First-principles data

r2SCAN+SOC predicts that Li2Sr6SbAsO12 (R-3, rhombohedral) (under biaxial strain of +0.8% in the (11-20) plane) has a theoretical E_g of 3.76 eV.
vdW-DF-C09 gives MnHfO2Br2 (Pmm2, orthorhombic) (+3.6% [010] uniaxial strain) a theoretical E_g of 1.53 eV.
When GaP0.25As0.75 (alloy, F-43m) is measured, the band gap is 1.72 eV (film, photoluminescence). GW (G₀W₀@PBE) gives ordered GaP0.25As0.75 (Amm2, orthorhombic) (under biaxial strain of +3% in the (001) plane) a theoretical E_g of 1.02 eV.
r2SCAN+D3(BJ) gives a nanosheet of CaCl2 (calcium chloride) (-3% in-plane uniaxial strain perpendicular to the shortest lattice vector) a theoretical E_g of 6.37 eV.
DFT-PBE gives SnGeSeTe (P4mm, tetragonal) (-1.5% [100] uniaxial strain) a theoretical E_g of 0.29 eV.
DFT (LDA) gives CoNi3SiPb3 (Pm, monoclinic) a theoretical E_g of 0.00 eV.
AM05 gives Pt6GeSi2 (P-62m, hexagonal) a theoretical E_g of 0.00 eV.
Experimentally, Mo2S3Se (alloy, P63/mmc) has an optical gap of 1.79 eV (1 layer, photoluminescence). LAK predicts that Mo2S3Se (P3m1) (-1.5% biaxial strain in the (0001) plane) has a theoretical E_g of 0.92 eV.
DFT-PBEsol predicts that antiperovskite Fe2Ni2N (P4/mmm, tetragonal) ((001) in-plane biaxial strain of +2.4%, no out-of-plane cell relaxation) has a theoretical E_g of 0.00 eV.
DFT-PBEsol predicts that Sc2AlGaSiO8 (Cm) (+1% biaxial strain in the (010) plane) has a theoretical E_g of 3.48 eV.
RPBE gives BaCuF4 (Cmc21) a theoretical E_g of 0.00 eV.
rSCAN predicts that Mg3S2Se (P3m1, trigonal) (pressure: 3 GPa) has a theoretical E_g of 3.59 eV.
TPSS predicts that Ag2HgSnSe4 (I-42m) has a theoretical E_g of 0.00 eV.
DFT (r2SCAN) predicts that HTT La2CuO4 has a theoretical E_g of 0.00 eV.
DFT (r2SCAN) predicts that a nanosheet of Pd5AlI2 (palladium aluminum iodide) has a theoretical E_g of 0.00 eV.
DFT-PBEsol predicts that In3AlP3As (Aem2, orthorhombic) (-1% [010] uniaxial strain) has a theoretical E_g of 0.81 eV.
DFT (r2SCAN) predicts that ordered CdSe0.5Te0.5 (Pmn21, orthorhombic) (strained +6.75% in shear between [001] and [100]) has a theoretical E_g of 0.78 eV.
GW (G₀W₀@PBE) predicts that ZrHfO4 (P-4m2) has a theoretical E_g of 5.83 eV.
DFT (LDA) gives CoFePtNi intermetallic (Pmmm, orthorhombic) a theoretical E_g of 0.00 eV.
When unstrained SiC (4H, P63mc) is measured, the band gap is 3.2 eV (indirect). DFT (r2SCAN) gives 27R-SiC (R3m, rhombohedral) (under biaxial strain of +1% in the (0001) plane) a theoretical E_g of 2.36 eV.
DFT-PBEsol gives Pd4Ni2Si3 (palladium nickel silicide) (Amm2, orthorhombic) a theoretical E_g of 0.00 eV.
GW (G₀W₀@PBEsol) predicts that CaCdF4 (P4/mmm) (-0.8% biaxial strain in the (100) plane) has a theoretical E_g of 7.00 eV.
RPBE gives TiAs (titanium arsenide) (P63/mmc, hexagonal) a theoretical E_g of 0.00 eV.
DFT (LDA) gives In4Se3S (P3m1) (+1% biaxial strain in the (0001) plane) (remark: doubtful: the gap is so narrow that the bands may be crossed or inverted) a theoretical E_g of 0.09 eV.
GW (G₀W₀@PBE) gives ordered CdS0.5Se0.5 (R3m, rhombohedral) a theoretical E_g of 1.44 eV.
HSEsol gives Sn2Mo2SSe7 (P3m1) a theoretical E_g of 0.00 eV.
Experiment gives unstrained SrTiO3 (perovskite, Pm-3m) a band gap of 3.25 eV (ellipsometry). WC predicts that SrTiO3 (Amm2) (+1% biaxial strain in the (010) plane) has a theoretical E_g of 2.01 eV.
HSE06@PBE predicts that ordered Sn0.2Ge0.1Si0.7 (Cm, monoclinic) (under biaxial strain of +1% in the (010) plane) has a theoretical E_g of 0.77 eV.
optB88-vdW predicts that Ba2ScNbO6 (barium scandium niobium oxide) (P4/mmm, tetragonal) has a theoretical E_g of 0.56 eV.
PBE0 gives ordered Ge1.5Si1.5N4 (Pm, monoclinic) (pressure: 4 GPa) a theoretical E_g of 5.77 eV.
hybrid DFT (HSE06) gives GeSb2Te4 (I-4m2, tetragonal) (pressure: 1 GPa) a theoretical E_g of 0.00 eV.
DFT-PBEsol predicts that LiCaGa intermetallic (P-6m2, hexagonal) (at the lattice parameters of LiCaSn) has a theoretical E_g of 0.00 eV.